Computed values

compound & symmetry & case & method & remark & result & observed \\
\hline
Ta6CN2 & P312 & - & PET-MAD-S 1.6 (machine-learned potential) & - & heat of formation -0.95 eV per atom & - \\
Ca3Cu2O4Cl2 & #139 & +1% biaxial strain in (001), no Poisson relaxation & PBE & - & calculated band gap 0.00 eV & unstrained Ca3Cu2O4Cl2 (I4/mmm): band gap 1.4 eV (single crystal, 77 K, scanning tunnelling spectroscopy) \\
Zr5CN4 & #12 & +3% (001) biaxial strain & PBEsol & - & largest Zr–ligand distance in the first coordination shell 2.378 angstrom; (001) out-of-plane strain -1.615 % & - \\
Mo2SSe3 & - & two-dimensional crystal, ε_biax = +0.75% in plane & rSCAN & doubtful & orientationally averaged effective hole mass (harmonic average) 3.465 m₀ & - \\
Sr2VNbO6 & P4/mmm & - & PBE & - & average volume per atom 12.6 Å³ per atom & - \\
InAl2P2As & #119 & - & PET-OMat-S (machine-learned potential) & - & VRH shear modulus G 38.31 GPa; aggregate Young's modulus Y (VRH) 97.10 GPa; elastic tensor component C11 128.9 GPa; elastic tensor component C12 28.59 GPa; elastic tensor component C13 52.07 GPa; elastic tensor component C33 102.3 GPa & - \\
Ni4As3Bi & #25 & - & MACE-MPA-0 (machine-learned potential) & - & bulk modulus 118 GPa & - \\
Sc4Se3Te3 & #6 & - & PBE+D3(BJ) & - & average volume per atom 23.0 Å³ per atom & - \\
CoNiPAs & #25 & - & PET-OMat-S (machine-learned potential) & without LO-TO splitting & maximum zone-center phonon frequency (no LO-TO splitting) 357 cm⁻¹ & - \\
Ga2PSb & #160 & - & LDA & - & average volume per atom 23.6 Å³ per atom & - \\
AgCuSe (copper silver selenide) & #63 & - & HSE06 & - & calculated band gap 0.76 eV & - \\
LaRu2Si2 & #139 & - & LDA & - & average DOS within approximately ±0.2 eV of the Fermi level 0.427 states/eV per atom & - \\
Al3P2As & #156 & -3.6% (0001) biaxial strain & mBJ & - & calculated minimum direct band gap 2.865 eV & - \\
BeGeP2 & R3m & on the lattice of BeGeAs2 & LDA & - & average DOS within approximately ±0.2 eV of the Fermi level 0.040 states/eV per atom & - \\
tetragonal perovskite PTO & - & under 4 GPa pressure & PBE & doubtful & low-frequency dielectric constant 88.8 & PbTiO3 (tetragonal perovskite, P4mm) at ambient pressure: static permittivity 200 (298 K) \\
PdAu4 & C2/m & -1.5% biaxial strain in the (010) plane & PBEsol & - & mean biaxial stress (tension positive) -2.479 GPa & - \\